Simulation summary

At the PBEsol level, Ag3HfLiSe4 in P-43m, #215 shows a minimum optical phonon frequency ω_min at the Γ point (imaginary modes negative) of 34.81 1/cm, an average high-frequency dielectric constant of 6.292, a static refractive index n(0) averaged over directions of 2.508 and an optical anisotropy Δn (n_e − n_o) of 0.000.

According to PBEsol, beta1-AlCu3 in Fm-3m, #225 (+2% (111) biaxial strain) has a calculated energy band gap of 0.0 eV.

According to HSE06, BaBiO6SbSr in R3, #146 has a minimum optical phonon frequency ω_min at the Γ point (imaginary modes negative) of 61.84 1/cm.

At the r2SCAN level, ZrPt2Cu in I4/mmm (on the lattice of TiPt2Cu) shows a minimum optical phonon frequency ω_min at the Γ point (imaginary modes negative) of 143.9 1/cm.

According to r2SCAN, AsB4P3 in Cm, #8 has an electron effective mass m* of 0.34 m_e.

At the r2SCAN level, CsCaH2F in P4/mmm (remark: without LO-TO splitting) shows a top zone-centre optical mode of 1024 1/cm.

At the WC level, ordered Na2Se0.5S0.5 in P4/mmm, #123 shows a cell volume per atom of 25 A^3/atom.

At the OFR2 level, BiHgSbSn in I212121, #24 shows a cell volume per atom of 36 A^3/atom.

According to PBEsol, Bi2O2Te in I4/mmm, #139 (+1.6% (110) biaxial strain) has a minimum optical phonon frequency ω_min at the Γ point (imaginary modes negative) of 35.39 1/cm.

According to HSE06, CdCl6Na2Pb in R3, #146 (uniaxially strained by +1.5% along [1-100], zero transverse strain) has a calculated E_g (direct) of 4.793 eV.

At the PET-OMat-S (machine-learned potential) level, BiBr5IInNa2 in P1, #1 shows a bulk modulus of 14 GPa.

According to PBEsol, Mo4W5 in P-3m1, #164 has a minimum optical phonon frequency ω_min at the Γ point (imaginary modes negative) of 117.5 1/cm.

According to PBEsol, kesterite Cu2CdGeS4 in I-4 has an electron effective mass m* of 0.08 m_e.

At the HSEsol level, CaInVF6 in P312 (-1.5% uniaxial strain along [0001]) shows a magnetization M of 0.2 μB per atom.

As measured, Bi2Se2Te (alloy, R-3m) at ambient pressure has a band gap of 0.25 eV (ARPES at 10-80 K). According to HSE06+D3(BJ), skippenite (Bi2Se2Te) in R-3m, #166 (at a pressure of 3 GPa) has a calculated energy band gap of 0.9 eV.

According to HSE03, Cd2MgSe4Zn in R3m, #160 has a bulk modulus of 51 GPa.

At the HSE06 level, Pt3Pd5 in R-3m (on the lattice of Pt3Ag5) (remark: doubtful) shows a density of electronic states g(E) within roughly 0.2 eV on either side of the Fermi level of 1.568 states/eV per atom.

At the rSCAN level, S4Se2Sn2Zr in P3m1, #156 (at a pressure of 2 GPa) shows a calculated energy band gap of 0.8 eV.

At the PET-MAD-S 1.6 (machine-learned potential) level, Pt2SnSrTi in I-4m2, #119 shows a cell volume per atom of 22 A^3/atom.

At the r2SCAN level, HfRu2Si in Fm-3m, #225 shows a cell volume per atom of 14 A^3/atom.

At the PBEsol level, SrZrBi2O8 in C2/m (remark: doubtful: it relaxed to a cell whose proportions differ from the given one's by over 8%) shows a bulk modulus of 135 GPa.

According to HSE06, IrRhW2 in P4/mmm, #123 has a density of electronic states g(E) within roughly 0.2 eV on either side of the Fermi level of 0.320 states/eV per atom, a mean carrier speed at the Fermi energy of 9.611 10⁵ m/s, a G_Hill of 202.5 GPa, a Young's modulus (Voigt–Reuss–Hill average) of 509.9 GPa, an elastic constant C11 of 746.9 GPa and an elastic constant C12 of 90.29 GPa.

At the PBEsol level, CaGeN in P4/nmm (+3% uniaxial strain along [001]) shows a cell volume per atom of 16 A^3/atom.

According to PBEsol, Ti2NbCu3 in P-6m2 has a D_calc of 7.415 g/cm^3, a mean NN distance of 2.683 angstrom, a unit-cell edge length a of 2.683 angstrom, a unit cell dimension c of 13.63 angstrom and a Cu-site bond length averaged over the 12 nearest neighbours of 2.716 angstrom.